First-principles data

According to MACE-MPA-0 (machine-learned potential), LaLuSc2O6 (lanthanum lutetium scandium oxide) (space group No. 123) (remark: without LO-TO splitting) has a highest zone-center phonon frequency of 812 cm⁻¹.
At the DFT-r2SCAN level, CrTiCN (space group Cm) shows a density of states within about 0.4 eV of the Fermi level of 0.153 states/eV per atom and a largest spin moment on one atom of 2.300 μB.
According to MACE-MPA-0+D3(BJ) (machine-learned potential), CdHgZnTe3 (space group Cm) (remark: without LO-TO splitting) has a highest zone-center phonon frequency of 175 cm⁻¹.
At the DFT-HSE06 level, rutile germanium dioxide (space group No. 136) ((001) biaxial strain, ε_∥ = +1%, ε_⊥ = 0) shows a calculated smallest direct gap of 2.964 eV. Measurements on unstrained GeO2 (rutile, P42/mnm) find a band gap of 4.68 eV.
According to DFT-r2SCAN, ZrMn4Al8 (space group I4/mmm) (at 2 GPa) has a density of states within about 0.4 eV of the Fermi level of 0.522 states/eV per atom.
According to DFT-PBE, ordered AlAs0.5P0.5 (space group No. 160) ((11-20) plane strained biaxially by +0.5%) has a volume of 22.4 Å³ per atom.
According to PBE+D3(BJ), ordered InSe0.75S0.25 (space group No. 156) ((0001) plane strained biaxially by -2.4%) has a volume of 27.7 Å³ per atom.
According to DFT-PBEsol, W2MoO9 (tungsten molybdenum oxide) (space group No. 65) ((010) plane strained biaxially by -1.5%) has a lattice constant a of 7.296 Å, a lattice constant b of 12.86 Å, a lattice constant c of 3.746 Å, a density of 5.742 g/cm³, a mean distance to the nearest neighbour of 1.883 Å and a shortest distance from O to its first shell of neighbours of 1.873 Å.
At the PET-OMat-S (machine-learned potential) level, Ta3MoC4 (space group Pm-3m) shows a shear modulus (Hill average) of 180.9 GPa, a Young's modulus (Hill average) of 457.9 GPa, an elastic constant C11 of 656.4 GPa, an elastic constant C12 of 159.4 GPa, an elastic constant C44 of 146.0 GPa and a Poisson's ratio (Hill average) of 0.265.
According to SCAN, B5P2As2Sb (space group No. 44) has a volume of 13.6 Å³ per atom.
At the DFT-PBEsol level, NaMoO2 (sodium molybdenum oxide) (space group No. 166) ((0001) biaxial strain, ε_∥ = +2.4%, ε_⊥ = 0) shows a density of states within about 0.2 eV of the Fermi level of 0.301 states/eV per atom, a mean Fermi velocity of 5.955 10⁵ m/s, an energy relative to the unstrained cell of 14.18 meV/atom and a mean in-plane stress, positive in tension of 9.110 GPa.
At the DFT-PBE level, cubic perovskite potassium nickel trifluoride (space group No. 221) (remark: not the ground state; without LO-TO splitting) shows a highest zone-center phonon frequency of 371 cm⁻¹. As measured, it has a highest zone-centre phonon of 448 cm⁻¹ (at room temperature, by infrared reflectivity).
At the DFT-PBEsol level, Na2La2Sn3O10 (space group I4/mmm) (remark: doubtful) shows a hole mass (harmonic mean over directions) of 2.486 m_e.
According to WC, RbFeBr4 (rubidium iron bromide) (space group No. 123) has a net magnetic moment of 0.00 μB per atom.
According to DFT-PBEsol, GaAlO3 (gallium aluminum oxide) (space group No. 148) (P = 4.5 GPa) has a hole mass (harmonic mean over directions) of 1.579 m_e.
At the DFT-PBEsol level, a sheet of AgCl (silver chloride) shows a formation energy of -0.35 eV per atom.
At the PET-OMat-S (machine-learned potential) level, NbMoAl10 (space group R-3) shows a bulk modulus of 106 GPa.
According to HSE06@PBE, PbCdS2 (space group Cm) (-2.25% uniaxial strain along [001], other dimensions held) has a calculated smallest direct gap of 1.955 eV.
According to HSE03, a sheet of BiScTe3 (bismuth scandium telluride) has a calculated smallest direct gap of 1.736 eV.
According to DFT-PBE, Ni3Zn (space group Pm-3m) (remark: doubtful) has a mean Fermi velocity of 2.421 10⁵ m/s.
At the PET-OMat-S+D3(BJ) (machine-learned potential) level, CdHgTe2 (space group P3m1) shows a bulk modulus of 40 GPa.
According to PET-OMAD-S (machine-learned potential), a sheet of ordered Hf0.5Zr0.5Se2 (strained +3% along both in-plane axes) has an energy relative to the unstrained cell of 14.82 meV/atom and a mean in-plane stress, positive in tension of 1.897 N/m.
According to DFT-PBEsol, HfTiGe2 (space group Cmmm) has a volume of 16.9 Å³ per atom.
At the SevenNet-0 (machine-learned potential) level, NbO2 (niobium dioxide) (space group No. 141) shows a volume of 13.0 Å³ per atom. In experiments on NbO2 (I41/a), the volume is 11.72 Å³/atom (diffraction).